Within DFT-r2SCAN, CsCuSe$_2$ (space group P2$_1$/c, no. 14) is found to have an enthalpy of formation of -0.68 eV/atom. Within Boltzmann equation in the hybrid HSE06, Cu$_2$GaAlS$_4$ (space group I-4, no. 82) is found to have a relative weight of the Wigner coherence term in κ$_{lat}$ at 300 K (BTE with the HSE06 hybrid functional) of 1.65 %, a HSE06 anisotropy ratio (max/min) of the lattice thermal conductivity at 300 K of 1.01, a HSE06 lattice thermal conductivity along the least conductive direction at 300 K of 6.90 W/(m·K), a mean relative phonon linewidth at 300 K (HSE06) of 2.6 % and an orientationally averaged κ$_{ph}$ at T = 300 K from the BTE with HSE06 force constants of 6.92 W/(m·K). Within r2SCAN, at 300 K with vibrations, half-Heusler FeTiTe is found to have a r2SCAN volume at 300 K including vibrational effects of 16.78 Å3/atom. HgGa2Se2 (space group R-3m) was studied in DFT-HSE06, where its calculated band gap equals 1.72 eV. Ni$_3$Te$_4$ (space group C2/m, no. 12) was studied in DFT-r2SCAN, where its rms electron velocity at the Fermi level equals 4.92 10⁵ m/s, its Drude plasma frequency for E ∥ a equals 3.77 eV, its plasma frequency along the b axis equals 4.03 eV and its ω$_p$ (E ∥ c) equals 4.24 eV. Sc$_4$Te$_3$ (space group Cmmm, no. 65) was studied in DFT-r2SCAN, where its theoretical density equals 5.04 g/cc, its decomposition energy (negative if stable) equals 210 meV/atom, its cohesive energy of the solid equals 4.22 eV/atom and its D(E$_F$) equals 0.83 per eV per atom. Within DFT-r2SCAN, Ga$_4$GeSb$_2$Te (space group I-42m, no. 121) is found to have a shear modulus μ of 34 GPa and a tensile modulus of 84 GPa. As measured, Ge3N4 (amorphous) has a static permittivity of 8 (CVD film). beta-germanium nitride was studied in DFT-PBEsol, where its ε$_s$ equals 10.2. Ca$_2$BiScO$_6$ (space group P2$_1$/c, no. 14) was studied in r2SCAN+rVV10, where its shear modulus μ equals 81 GPa and its tensile modulus equals 207 GPa. tetragonal Li₂HgSnTe₄ (space group I4̄2m) was studied in DFT-r2SCAN, where its aa component of the lattice thermal conductivity tensor at 300 K (BTE with r2SCAN force constants) equals 1.87 W/(m·K), its phonon thermal conductivity along b at 300 K from r²SCAN Boltzmann transport calculations equals 1.87 W/(m·K), its κ$_L$,c(300 K) from DFT (r2SCAN) + phonon BTE equals 1.14 W/(m·K), its κ-weighted median phonon MFP (r2SCAN, BTE, 300 K) equals 57.6 nm, its direction-averaged phonon thermal conductivity of the isotopically pure crystal at 300 K from the Boltzmann transport equation with r2SCAN equals 1.65 W/(m·K) and its four-phonon contribution to the total scattering rate of heat-carrying phonons at 300 K (BTE, r2SCAN) equals 26.3 %. Ba$_3$Ga$_3$Si (space group Imm2, no. 44) was studied in DFT-r2SCAN, where its rms electron velocity at the Fermi level equals 2.56 10⁵ m/s, its Drude plasma frequency for E ∥ a equals 1.89 eV, its plasma frequency along the b axis equals 1.80 eV and its ω$_p$ (E ∥ c) equals 0.91 eV. Within Boltzmann equation in r2SCAN, MgNb$_4$O$_{10}$ (space group P1, no. 1) is found to have an off-diagonal share of κ$_{lat}$ at 300 K with the r2SCAN meta-GGA of 6.61 %, a ratio of κ$_L$ in the most conductive direction to that in the least conductive at 300 K (Boltzmann transport, r²SCAN) of 1.45, a minimum over directions of the lattice thermal conductivity κ$_l$ at 300 K from r2SCAN Boltzmann transport of 5.11 W/(m·K), a r2SCAN average phonon linewidth-to-frequency ratio at 300 K of 1.7 % and a r2SCAN BTE lattice thermal conductivity at 300 K, averaged over x, y and z of 6.05 W/(m·K). Within r2SCAN+U, Ca$_2$GeV$_2$O$_8$ (space group C2/m, no. 12) (remark: the magnetic order is undecided) is found to have a maximum local moment m$_{max}$ of 0.81 μ_B, a magnetization of 0.15 T and a ferromagnetic stabilization energy relative to the lowest competing magnetic order of 0.0 meV per magnetic atom. Ti$_5$VFe$_4$ (space group R-3m, no. 166) (double counting: fixed, bands: r2scan, kelvin: 600) was studied in r2SCAN+DMFT at 600 K with a fixed double counting (remark: with mostly assumed scattering), where its DMFT-calculated S²/ρ in the PM phase at 600 K equals 14.0 μW/(cm K²) and its κ$_e$ (DMFT, 600 K) equals 16.9 W/(m·K). Within DFT-PBEsol, ZrMoN (space group P4/nmm) is found to have a shear modulus μ of 145 GPa and a tensile modulus of 368 GPa. Within DFT-r2SCAN, Al$_8$SiO$_{14}$ (space group Pmc2$_1$, no. 26) is found to have a shear modulus μ of 74 GPa and a tensile modulus of 184 GPa. Within r2SCAN+rVV10, Ta$_8$Os (space group I4/mmm, no. 139) is found to have a V/N of 17.3 Å3/atom. Within a photodiode's simulation (drift-diffusion, with HSE06's gap and AMSET on r2SCAN's bands), PbTe$_3$ (space group P2$_1$/m, no. 11) is found to have a PD bandwidth of 7.39 GHz, a η × f$_{3dB}$ of 7.39 GHz, a saturation current density J$_{sat}$ of 1276.0 A/cm² and a quantum efficiency under 780 nm illumination of 100 %. Within DFT-HSE06, MgPtO$_3$ (space group R3c, no. 161) is found to have a calculated minimum vertical gap between the valence and conduction bands of 2.82 eV. inverse spinel nickel ferrite (space group Imma, no. 74) (start: r²SCAN) was studied in spin-polarised G₀W₀@r2SCAN, where its lowest empty d level relative to the conduction band minimum (G0W0 on top of r²SCAN) equals 0.00 eV. Ca$_3$GaAs$_3$(101) surface (space group Pnma, no. 62) was studied in DFT-r2SCAN, where its surface energy per unit area equals 0.67 J/m^2. Within DFT-r2SCAN, V$_2$NiAs$_3$ (space group C2/m, no. 12) is found to have a maximum local moment m$_{max}$ of 1.45 μ_B, a magnetization of 0.00 T, an abs(P(E$_F$)) of 0.00 % and a ferromagnetic stabilization energy relative to the lowest competing magnetic order of -69 meV per magnetic atom. Measurements on MgS (Fm-3m) find a bulk modulus of 78.9 GPa (powder, high-pressure equation of state). Within r2SCAN+rVV10, B1 magnesium sulfide is found to have an incompressibility of 82 GPa. Within r2SCAN+rVV10, Nb$_8$Fe (space group R-3, no. 148) (wavelength: 633, thickness: 10) is found to have a b* color value (+ yellow, − blue) of 4, a CIELAB chroma of 4, a solar absorption efficiency of a flat surface of 29 %, a light transmittance τ$_v$ of a layer of thickness 10 nm under daylight illumination of 18 %, a spectral width of the hyperbolic region of 0.00 eV and a reflectance difference between polarizations at 633 nm of 2 points.